Compound, Space group, Case, Method, Result, experiment
NaCl-type SrS, -, "(001) biaxial strain, ε = -1.5%", r²SCAN, calculated smallest direct gap 3.310 eV, "unstrained SrS (NaCl structure, Fm-3m): smallest direct gap = 4.83 eV (2 K, at X)"
Mg2ZnO3, I4/mmm, "+2.25% biaxial strain in the (001) plane, other dimensions held", MS2, electron effective mass 0.28 electron masses, -
B1 BaS, -, "(110) biaxial strain, ε∥ = -2.4%, ε⊥ = 0", GGA-PBEsol, lowest optical phonon at the zone centre (negative if imaginary) 154.3 cm⁻¹; mean electronic relative permittivity 5.206; long-wavelength refractive index (mean over directions) 2.282, "unstrained BaS (B1, rock salt, Fm-3m): refractive index = 2.155 (at 589 nm); unstrained BaS (rock-salt, Fm-3m): electronic permittivity = 4.5"
tetragonal Cd2ZnTe3, I-4m2, -, GGA-PBEsol, hole mass (harmonic mean over directions) 0.151 m_e; shear modulus (Hill average) 16.69 GPa; Young's modulus (Hill average) 44.48 GPa; elastic constant C11 70.69 GPa; elastic constant C12 24.40 GPa, -
hexagonal NbB2, -, at p = 4 GPa, PET-OMAD-S (machine-learned potential), shear modulus (Hill average) 195.2 GPa; Young's modulus (Hill average) 468.5 GPa; elastic constant C11 546.3 GPa; elastic constant C12 107.0 GPa; elastic constant C13 172.7 GPa; elastic constant C33 362.7 GPa, "NbB2 (ε, AlB2 type, P6/mmm) at ambient pressure: Young's modulus = 637 GPa"
SiGe, P-6m2, -, r²SCAN, calculated band gap 0.6 eV, "Si0.5Ge0.5 (alloy, amorphous): optical gap = 1.43 eV (film, hydrogenated a-Si,Ge:H, about 50 at.% Ge, magnetron sputtered, Tauc plot)"
tetragonal Sc2InN3, I4/mmm, -, HSE, calculated smallest direct gap 1.630 eV, -
trigonal LiMg2Ag3, P-3m1, -, PET-OMAD-S (machine-learned potential), shear modulus (Hill average) 19.04 GPa; Young's modulus (Hill average) 51.68 GPa; highest zone-centre vibration of the computed cell 327.9 cm⁻¹; energy of mixing from MgAg and LiAg in the Pm-3m structure 1.265 meV/atom; Poisson's ratio (Hill average) 0.357; longitudinal speed of sound in a polycrystal 3.720 km/s, -
B1 NbC, -, -, GGA-PBEsol, density of states within about 0.2 eV of the Fermi level 0.360 states/eV per atom; mean Fermi velocity 8.180 10⁵ m/s; shear modulus (Hill average) 215.0 GPa; Young's modulus (Hill average) 527.5 GPa; elastic constant C11 717.5 GPa; elastic constant C12 124.1 GPa, "shear modulus = 167 GPa (average shear modulus), Young's modulus = 580 GPa, C11 = 620 GPa (rock salt, single crystal), C12 = 200 GPa (rock salt, single crystal)"
cubic Mg3ZnO4, Pm-3m, "(001) biaxial strain, ε = -1%", r²SCAN, volume 9 Å³ per atom, -
cubic Au3Pb, Pm-3m, lattice fixed to that of Pd3Pb, GGA-PBEsol, mean distance to the nearest neighbour 2.854 Å; mean distance from the Au site to its 12 nearest neighbours 2.854 Å, -
AgCuAl2, Fm-3m, -, GGA-PBE, density of states within about 0.2 eV of the Fermi level 0.404 states/eV per atom; mean Fermi velocity 9.674 10⁵ m/s, -
rock-salt TaC, Fm-3m, at p = 10 GPa, GGA-PBEsol, electron-phonon coupling constant λ 0.699; electrons' mean free path at 300 K 5.422 nm, TaC (Fm-3m) at ambient pressure: electron–phonon coupling constant = 0.62
half-Heusler YPtSb, -, -, PBE0, calculated smallest direct gap 1.426 eV, band gap = 0.16 eV (high-temperature resistivity)
Sr2ZnN2, I4/mmm, -, RPBE, calculated smallest direct gap 0.923 eV, -
tetragonal TiAgNiAl, P4mm, -, MACE-MPA-0 (machine-learned potential), shear modulus (Hill average) 49.38 GPa; Young's modulus (Hill average) 130.6 GPa; elastic constant C11 156.2 GPa; elastic constant C12 94.35 GPa; elastic constant C13 106.6 GPa; elastic constant C33 188.5 GPa, -